* InGa3Al2N6 (P3m1, trigonal): r²SCAN lattice constant a 3.214 Å, lattice constant c 15.75 Å
* rhombohedral Bi, Ni on a lattice site, 1 in 32: r²SCAN lattice constant a 4.484 Å, lattice constant c 12.19 Å, mean distance from the doped site to its 6 nearest neighbours 2.896 Å, change in volume per atom -3.853 %
* Ba2ScTaO6 (P4/mmm, tetragonal): r²SCAN lattice constant a 5.846 Å, lattice constant c 4.102 Å
* Fe4TiSi3 (P4/mmm), N substituting for Si (site 3 of 3), 1 in 12: r²SCAN lattice constant a 3.944 Å, lattice constant c 5.553 Å, mean distance from the doped site to its 8 nearest neighbours 2.327 Å, change in volume per atom 1.024 %
* CdIn2O4 (I41/amd, tetragonal), Na on the In site, 1 in 8: r²SCAN lattice constant a 6.496 Å, lattice constant c 9.303 Å, mean distance from the doped site to its 6 nearest neighbours 2.354 Å, change in volume per atom 0.794 %
* SrH4O2I2 (C2/m, monoclinic), Te on the I site, 1 in 6: HSE lattice constant a 11.09 Å, lattice constant b 9.613 Å, lattice constant c 4.870 Å, mean distance from the doped site to its 2 nearest neighbours 2.721 Å, change in volume per atom 0.627 %
* Rb2PbTe2 (Ibam), In substituting for Pb, 1 in 6: HSE lattice constant a 8.378 Å, lattice constant b 14.75 Å, lattice constant c 7.663 Å, mean distance from the doped site to its 4 nearest neighbours 3.036 Å, change in volume per atom -0.867 %
* Sr3IrN3 (P63/m, hexagonal), O on the N site, 1 in 12: r²SCAN lattice constant a 7.694 Å, lattice constant c 5.279 Å, change in volume per atom -0.453 %
* PdAl (P213), Ge substituting for Al, 1 in 16: r²SCAN lattice constant a 4.869 Å, mean distance from the doped site to its 7 nearest neighbours 2.608 Å, change in volume per atom 0.245 %
* Ti6C3O2 (C2/m): r²SCAN lattice constant a 5.273 Å, lattice constant b 9.120 Å, lattice constant c 5.254 Å, density 4.955 g/cm³, mean distance to the nearest neighbour 2.081 Å, β of the conventional cell 109.5 °
* MnFe5PtPd (Amm2, orthorhombic), Ir on the Pt site, 1 in 4: GGA-PBEsol lattice constant a 3.046 Å, lattice constant b 8.170 Å, lattice constant c 8.081 Å, mean distance from the doped site to its 14 nearest neighbours 2.695 Å, change in volume per atom -0.461 %
* InSb (P3m1), Mn substituting for In, 1 in 18: r²SCAN lattice constant a 4.603 Å, lattice constant c 7.601 Å, mean distance from the doped site to its 4 nearest neighbours 2.720 Å, change in volume per atom -0.982 %
* Lu2PbCl2 (R-3m): r²SCAN+D3(BJ) lattice constant a 4.134 Å, lattice constant c 27.60 Å, density 7.658 g/cm³, mean distance to the nearest neighbour 2.827 Å, mean spacing of the layers 9.200 Å
* tetragonal scheelite BiVO4, Ni on the vanadium site, 1 in 4: r²SCAN lattice constant a 5.102 Å, lattice constant c 11.54 Å, mean distance from the doped site to its 4 nearest neighbours 1.758 Å, change in volume per atom -1.472 %
* YNi3AlB (P6/mmm, hexagonal): r²SCAN lattice constant a 5.178 Å, lattice constant c 6.652 Å
* L12 Ni3Fe (Pm-3m), Au substituting for Ni, 1 in 24: r²SCAN lattice constant a 3.540 Å, mean distance from the doped site to its 12 nearest neighbours 2.572 Å, change in volume per atom 2.225 %
* Al4TeSe2S (P3m1, trigonal): rev-vdW-DF2 lattice constant a 3.801 Å, lattice constant c 16.48 Å
* AgCu5 (Amm2, orthorhombic): r²SCAN lattice constant a 4.240 Å, lattice constant b 2.619 Å, lattice constant c 13.51 Å, density 9.418 g/cm³, mean distance to the nearest neighbour 2.521 Å, shortest distance between two atoms 2.468 Å
* TiCu2Al (P63/mmc, hexagonal), Pt on the Cu site, 1 in 16: r²SCAN lattice constant a 4.121 Å, lattice constant c 7.625 Å, mean distance from the doped site to its 11 nearest neighbours 2.642 Å, change in volume per atom 1.156 %
* RbUO3 (Pm-3m), Cs substituting for Rb, 1 in 7: GGA-PBEsol lattice constant a 4.317 Å, mean distance from the doped site to its 12 nearest neighbours 3.082 Å, change in volume per atom 0.467 %
* ordered Zr0.75Ti0.25N (C2/m, monoclinic), O on the N site (next to 2 Ti and 4 Zr), 12.5% O: r²SCAN lattice constant a 10.58 Å, lattice constant b 3.200 Å, lattice constant c 5.524 Å, mean distance from the doped site to its 6 nearest neighbours 2.344 Å, change in volume per atom 0.327 %
* Ba8RhAu4 (R-3m), Pt substituting for Au (site 1 of 2), 1 in 8: r²SCAN lattice constant a 9.287 Å, lattice constant c 22.39 Å, mean distance from the doped site to its 6 nearest neighbours 3.262 Å, change in volume per atom -1.892 %
* CsNaTiO3 (Cmcm, orthorhombic): HSE lattice constant a 6.012 Å, lattice constant b 11.36 Å, lattice constant c 5.606 Å [experiment: a = 6.014 Å (powder, Guinier-Simon X-ray diffraction, on the paper's own axes)]
* ZnBi2O4 (C2/m), Ge substituting for Bi, 1 in 8: r²SCAN lattice constant a 10.30 Å, lattice constant b 3.384 Å, lattice constant c 6.649 Å, mean distance from the doped site to its 3 nearest neighbours 1.823 Å, change in volume per atom -0.752 %